Computed values

SiGe (space group Pmm2), (001)-plane biaxial strain: +1.5% | DFT (PBE) | hole mass (harmonic mean over directions) 0.150 m_e | energy relative to the unstrained cell 4.355 meV/atom | mean in-plane stress, positive in tension 2.065 GPa
Ca₂SnZrO₆ (space group Fm3̄m), at p = 15 GPa | DFT (PBEsol) (remark: without LO-TO splitting) | top optical phonon 975 cm-1
rock-salt zirconium mononitride | DFT (PBE) | lattice constant a 4.584 Å | density 7.257 g/cm³ | mean distance to the nearest neighbour 2.292 Å; vs measured: a = 4.61 Å (rock salt), density = 7.3 g/cm³ (cubic, 293 K)
Hf₅Al₂C₃ (space group R3̄m) | SevenNet-l3i5 (machine-learned potential) | shear modulus (Hill average) 73.51 GPa | Young's modulus (Hill average) 187.9 GPa | elastic constant C11 254.3 GPa | elastic constant C12 100.6 GPa | elastic constant C13 90.62 GPa | elastic constant C33 208.1 GPa
platinum(IV) sulfide (space group P3̄m1), (0001)-plane biaxial strain: +1.6% | GFN1-xTB (tight binding) | energy relative to the unstrained cell 0.922 meV/atom | mean in-plane stress, positive in tension 0.761 GPa
TiNb₂TaO₈ (space group Pm), (010)-plane biaxial strain: -0.8% | DFT (PBEsol) | density of states within about 0.4 eV of the Fermi level 0.519 states/eV per atom | energy relative to the unstrained cell 1.790 meV/atom | mean in-plane stress, positive in tension -2.846 GPa
GaAlP₂ (space group Pmn2₁) | DFT (PBEsol) | lowest optical phonon at the zone centre (negative if imaginary) 94.06 cm⁻¹ | mean electronic relative permittivity 9.396 | long-wavelength refractive index (mean over directions) 3.065
tungsten trisulphide (space group P6/mmm), at p = 1 GPa | DFT (PBEsol) | change in volume -1.263 %
Ba2BiTaO6 (space group Pmm2), +4.5% biaxial strain in the (100) plane | vdW-DF2 | energy relative to the unstrained cell 27.86 meV/atom | mean in-plane stress, positive in tension 4.829 GPa
HoBi (space group Fm-3m) | rev-vdW-DF2+U | calculated band gap 0.00 eV; vs measured: band gap = 0 eV (metallic, no gap)
lithium gallium oxide (space group P4/mmm), -1.6% [001] uniaxial strain | HSE06@PBE | calculated smallest direct gap 3.515 eV; vs measured: LiGaO2 (Pna21): optical gap = 5.6 eV (at an unstated temperature, on a sample made by ion exchange)
zabuyelite (lithium carbonate), (100)-plane biaxial strain: -0.75% | DFT (PBE) (remark: without LO-TO splitting) | top optical phonon 1453 cm-1; vs measured: unstrained Li2CO3 (C2/c): highest zone-centre phonon = 1468 cm⁻¹ (powder, ATR infrared spectroscopy)
SnBrI, free-standing 2D crystal, keeping the PbBrI lattice | HSEsol (remark: doubtful) | ionization energy 6.64 eV
HgSnAsBi (space group R3m) | optB88-vdW | volume 34.7 Å³/atom
Mo3InTe3 (space group P63/m), +3% biaxial strain in the (0001) plane | DFT-LDA | volume 25.1 Å³/atom
platinum | r2SCAN meta-GGA | density of states within about 0.2 eV of the Fermi level 1.773 states/eV per atom | mean Fermi velocity 4.189 10⁵ m/s